Calculations on Co3NiSi4 [R3] (4 GPa) with GFN1-xTB (tight binding) yield a volume of 11.4 Å^3/atom.
With rev-vdW-DF2, we obtain for ordered SnS0.5Se0.25Te0.25 [Pm] a shortest Se nearest-neighbour distance of 2.762 angstrom and a distance from selenium to the furthest atom in its first coordination sphere of 2.825 angstrom.
With PBE+D3(BJ), we obtain for silver aluminum sulfide [P3m1] a formation energy of -0.84 eV/atom.
With PBEsol, we obtain for a 2D slab of tungsten diselenide an electron affinity (EA) of 3.47 eV.
With GFN1-xTB (tight binding), we obtain for ordered Sn0.5Ge0.25Si0.25 [P-4m2] (6 GPa) (remark: without LO-TO splitting) an ω_max(Γ) of 387 cm^-1.
With LDA, we obtain for Fe2NiSi [F-43m] (at 5 GPa) a net spin moment of 1.00 μB per atom. Measurements on Fe2NiSi (inverse Heusler, Hg2CuTi type, F-43m) at ambient pressure find a saturation moment per atom of 1.025 μB (SQUID magnetometry).
Calculations on NbMoN2 [P-6m2] with r²SCAN yield a density of states N(E) averaged over approximately EF ± 0.2 eV of 0.456 states/eV per atom and an average band velocity magnitude at EF of 4.759 10⁵ m/s.
With optB86b-vdW, we obtain for a 2D slab of ordered Sn0.5Ge0.5Bi2Te4 (uniaxially strained in-plane by -1%, normal to a shortest lattice vector) (remark: doubtful: the k-points may have missed a band edge, or a crossing of bands) a calculated bandgap energy of 0.27 eV.
With PBEsol, we obtain for ScGa2AlO6 [R3] (-3% equibiaxial strain in (0001)) a volume of 9.5 Å^3/atom.
With WC, we obtain for NiMo [P2/m] a density of states N(E) averaged over approximately EF ± 0.2 eV of 0.862 states/eV per atom.
Calculations on In3Ga2AlAs6 [C2] with PBEsol yield an a-axis lattice constant of 13.17 angstrom, a lattice parameter b of 5.860 angstrom, a unit-cell edge length c of 8.315 angstrom, a density of 5.249 g/cm^3, a nearest-neighbor distance averaged over all atoms of 2.510 angstrom and a conventional unit cell angle β of 108.7 deg.
Calculations on ordered InSe0.75S0.25 [P3m1] with SevenNet-l3i5+D3(BJ) (machine-learned potential) (remark: without LO-TO splitting) yield an ω_max(Γ) of 263 cm^-1.
Calculations on scandium tantalate [Pc] with SCAN yield a calculated bandgap energy of 3.41 eV.
Calculations on n = 2 Ruddlesden–Popper Sr3Ti2O7 with PBE yield a CBM effective mass of 0.62 mₑ.
With PET-OMat-S (machine-learned potential), we obtain for HfSn3O8 [P-4m2] (4 GPa) a volume of 11.5 Å^3/atom.
Calculations on a 2D slab of cadmium selenide with r²SCAN yield a lowest zone-centre optic mode frequency (negative when imaginary) of 26.20 cm^-1.
Calculations on CaCdF4 [P4/mmm] (+1.6% equibiaxial strain in (100)) with GW (G0W0 from PBEsol) yield a calculated minimum direct band gap of 7.070 eV.
With PBEsol, we obtain for beta-molybdenum disilicide (under biaxial strain of +3.6% in the (0001) plane, other dimensions fixed) a nearest-neighbor distance averaged over all atoms of 2.579 angstrom, a shortest Si nearest-neighbour distance of 2.574 angstrom and a distance from silicon to the furthest atom in its first coordination sphere of 2.760 angstrom.
Calculations on ordered In0.5Al0.5N [P3m1] (uniaxial strain ε = -3% along [0001]) with GW (G0W0 from PBE) yield a calculated minimum direct band gap of 1.647 eV. Experimentally, In0.5Al0.5N (alloy, wurtzite, P63mc) has an optical gap of 2.56 eV (film, sputtered on sapphire, degenerate n-type 10^20-10^21 cm-3, Burstein-Moss shifted).
With SevenNet-l3i5 (machine-learned potential), we obtain for Ru3Ni [Immm] (1.5 GPa) (remark: doubtful: it relaxed to a cell whose proportions differ from the given one's by over 8%) a volume of 13.1 Å^3/atom.
With PBE+U, we obtain for Gd2Ti6Fe8Ge3 [R-3m] a net spin moment of 0.52 μB per atom.
Calculations on ordered ZnS0.5Se0.5 [P-4m2] with PET-MAD-S 1.6 (machine-learned potential) yield a volume of 21.1 Å^3/atom.
With PBEsol, we obtain for Ge3HfO8 [Immm] a density of 7.094 g/cm^3, a nearest-neighbor distance averaged over all atoms of 1.911 angstrom, an a-axis lattice constant of 5.964 angstrom, a lattice parameter b of 6.345 angstrom, a unit-cell edge length c of 6.487 angstrom and a mean bond length between the Hf site and its 6 nearest neighbours of 2.037 angstrom.
Calculations on bcc iron [Im-3m] with LDA yield a net spin moment of 2.20 μB per atom. Measurements on it find a saturation moment per atom of 2.22 μB (magnetization).
Calculations on Au2HgSn [P-6m2] with LDA yield a formation energy of -0.10 eV/atom.
With PET-OMat-S (machine-learned potential), we obtain for KLaSi4 [Pmmm] a polycrystalline shear modulus in the Voigt-Reuss-Hill approximation of 19.12 GPa and an E_VRH of 47.41 GPa.
Calculations on Pb5SnSe6 [P2/m] (-0.8% equibiaxial strain in (010)) with GFN1-xTB (tight binding) yield a volume of 25.1 Å^3/atom.
With PBE, we obtain for SnHfSe4 [Cmmm] a density of 6.172 g/cm^3, a nearest-neighbor distance averaged over all atoms of 2.667 angstrom, an a-axis lattice constant of 9.004 angstrom, a lattice parameter b of 9.206 angstrom, a unit-cell edge length c of 3.980 angstrom and a mean bond length between the Hf site and its 6 nearest neighbours of 2.668 angstrom.
With r²SCAN, we obtain for clinopyroxene CaFeSi2O6 (FM spin arrangement) a net spin moment of 0.40 μB per atom.
Calculations on Ag3Cu3Sn2 [Pmm2] with MACE-MPA-0 (machine-learned potential) yield a polycrystalline shear modulus in the Voigt-Reuss-Hill approximation of 20.83 GPa and an E_VRH of 57.39 GPa.
Calculations on Cr3SiP [P-42_1m] with PET-OMat-S (machine-learned potential) yield a volume of 13.7 Å^3/atom.
With GFN1-xTB (tight binding), we obtain for Si7C [Cm] a volume of 19.0 Å^3/atom.